PbSb2O6-type CaSb₂O₆ (space group P3̄1m), (112̄0) facet, t_film = 10.5 Å
functional: PBE+D3
remark: doubtful: it includes the strain energy of another functional's geometry
surface energy: 1.5 J/m2

CrSi2 (space group P6422), neutral Cr vacancy, 27-atom cell
functional: DFT-PBE
mean outward shift of the defect site's first shell of neighbours: -0.033 Å
largest shift of a host atom: 0.081 Å

tetragonal BiOCl (space group P4/nmm)
functional: MACE-MPA-0+D3(BJ) (machine-learned potential)
volume: 19 Å³/atom
experiment: volume = 18.52 Å³/atom (diffraction)

KBiS₂ (space group R3̄m)
functional: DFT-r2SCAN
lattice constant a: 4.128 Å
lattice constant c: 22.19 Å
density: 4.751 g/cm³
mean distance to the nearest neighbour: 2.939 Å
shortest distance between two atoms: 2.854 Å
experiment: a = 4.13, c = 22.095 Å (293 K, synchrotron powder diffraction)

Rh, film with its surfaces parallel to the (0001) planes, approximately 11 Å thick, with Pd on the outermost Rh sites
functional: DFT-PBEsol
theoretical band gap: 0.0 eV

MgAl₂ (space group Cmmm), (010) facet, t_film = 6.3 Å
functional: DFT-PBE
density of states within about 0.2 eV of the Fermi level: 0.646 states/eV per atom

GeSb₂Te₄, 2D sheet
functional: WC
remark: doubtful
electron affinity: 4.3 eV

ordered TiSi₀.₅Ge₀.₅ (space group C2/m), neutral vacancy on the titanium sublattice, cell size N_atoms = 28
functional: r²SCAN+rVV10
density of states within about 0.4 eV of the Fermi level: 0.606 states/eV per atom

IrPtSi₂ (space group Pmc2₁)
functional: DFT-PBEsol
lowest optical phonon at the zone centre (negative if imaginary): 63.58 cm⁻¹

Ga2ScAl3B2N8 (space group Cm)
functional: MACE-MPA-0 (machine-learned potential)
volume: 10 Å³/atom

L12 ScPt₃
functional: rev-vdW-DF2
density of states within about 0.2 eV of the Fermi level: 0.710 states/eV per atom
mean Fermi velocity: 3.840 10⁵ m/s

ordered Na₀.₅Li₀.₅Ta₀.₅Nb₀.₅O₃ (space group R3)
functional: vdW-DF-cx
remark: doubtful: it includes the strain energy of another functional's geometry
energy of mixing from Li2TaNbO6 and Na2TaNbO6 in the R3 structure: 19.48 meV/atom